DFT results

LuGaO3 (P6_3cm, no. 185) (elements: metals) was studied in hybrid DFT (HSE06), where its energy cost of the most favourable interchange of two atoms of different species equals 1.58 eV.
Within hybrid DFT (HSE06), Ge2SeS (P-1) is found to have a calculated Eg^dir of 1.54 eV. Experimentally, Ge2SeS (alloy, Pnma) has a smallest direct gap of 1.38 eV (polarised absorption and photoreflectance).
RhAg7 (Fm-3m, no. 225) was studied in DFT (r2SCAN), where its shear modulus G equals 33 GPa and its Young's modulus of elasticity equals 92 GPa.
GaSiO3 (P-31m, no. 162) (start: r²SCAN) was studied in GW (G0W0@r²SCAN), where its calculated band-gap energy equals 6.7 eV.
Ag2HgSiSe2S2 (C2, no. 5) was studied in r²SCAN+rVV10, where its total magnetic moment per atom equals 0.0 μ_B/atom.
The (100) facet of CaCu3Ga2 (Cmmm, no. 65) was studied in DFT (r2SCAN), where its electron work function equals 3.9 eV.
Within DFT (r2SCAN), Pr4SiSe3 (I4/mmm, no. 139) is found to have a heat of formation of -1.9 eV per atom.
Within DFT (r2SCAN), Hf3GeO8 (I-42m) is found to have an ε∞ of 4.52, a lowest optical phonon frequency ω_opt(Γ) of 89 cm^-1, a highest phonon frequency at Γ with the non-analytical term correction of 795 cm^-1, an average frequency ω_avg of the polar lattice vibrations of 168 cm^-1 and a smallest principal static dielectric constant of 15.0.
Within DD-r²SCANH with spin-orbit coupling, Mg2GaSbN4 (Pc, no. 7) is found to have a difference between the lowest direct and fundamental band gaps (E_dir − Eg) in DD-r2SCANH of 0.00 eV.
Cu3Ga3SnSe8 (P-4, no. 81) was studied in DFT (r2SCAN), where its heat of formation equals -0.5 eV per atom.
The (001) facet of Sc9Ni5Ge8 (Immm, no. 71) (spin polarization neglected) was studied in DFT (r2SCAN), where its surface energy γ equals 1.7 J/m2.
Hf2ZnN (P6_3/mmc, no. 194) was studied in DFT (r2SCAN), where its intermediate principal plasma energy normalized to the largest equals 1, its flat-surface absorptance averaged over the solar spectrum equals 45 %, its daylight transmittance at a film thickness of 10 nm equals 26 %, its −Re(ε)/Im(ε) at a wavelength of 633 nm equals 0.00, its optical reflectivity at a wavelength of 633 nm equals 53 % and its polarization-dependent reflectance difference (633 nm) equals 1 points.
Within r²SCANh, ZnAlON (Pmc2_1, no. 26) is found to have a V/N of 11 Å3/atom.
Pt7Sn (Fm-3m, no. 225) was studied in DFT (r2SCAN), where its V/N equals 16 Å3/atom.
Within DFT (r2SCAN), Li2AuZn (F-43m, no. 216) is found to have a D_calc of 7.85 g cm⁻³, an energy above the convex hull of competing phases of -31 meV atom⁻¹, a cohesive energy of 2.45 eV per atom and a Fermi-level density of states of 0.31 per eV per atom.
Within r²SCAN+rVV10, Cu2HgSnSe3S (Cm, no. 8) is found to have a V/N of 23 Å3/atom.